Compound	Space group	Theory	Bulk modulus [GPa]	lab value
CaCoC	P42/mmc	r²SCAN	88	-
Mn3Fe	P4/mmm	r²SCAN	111	-
In4SbP3	Amm2	r²SCAN+rVV10	62	-
LaIrGeO	P4/nmm	r²SCAN	101	-
scheelite-type LuVO4	I41/a	r²SCAN	166	LuVO4 (I41/amd): bulk modulus = 147 GPa (powder, high-pressure X-ray diffraction in methanol-ethanol)
alpha-Ga2O3	R-3c	r²SCAN	235	bulk modulus = 220 GPa (powder, synchrotron X-ray diffraction in a diamond-anvil cell)
Mn2Ti3O8	C2/m	r²SCAN+U	155	-
ScMg2Ni	I4/mmm	r²SCAN	58	-
ZrSnO4	P2/c	r²SCAN+rVV10	179	-
Ta3NbB	Cmcm	r²SCAN+rVV10	225	-
Na3TiSe3	C2/m	r²SCAN+rVV10	28	-
Sc5Sn4	Cmce	r²SCAN	72	-
Fe6Ga2Al	C2/m	r²SCAN	156	-
CaIn2O4	Pnma	r²SCAN	150	-
CuSbP2Se6	R-3	r²SCAN+rVV10	27	-
Mg2Sn2AsP3	C2	r²SCAN+rVV10	62	-